Computed values

Calculations on hcp Ir (space group P63/mmc) (-2% biaxial strain in the (0001) plane) with LAK yield a calculated Eg of 0.00 eV. As measured, unstrained Ir (Fm-3m) has a band gap of 0 eV (a metal, no gap).
With GW (G0W0@PBE), we obtain for BaSrHf2O6 (space group Amm2) a calculated Eg of 5.19 eV.
With HSEsol, we obtain for MgAl2TiO6 (space group R-3) a calculated Eg of 4.90 eV.
With HSE06@PBE, we obtain for W2Mo2S7Se (space group P3m1) (at 2 GPa) a calculated Eg of 1.18 eV.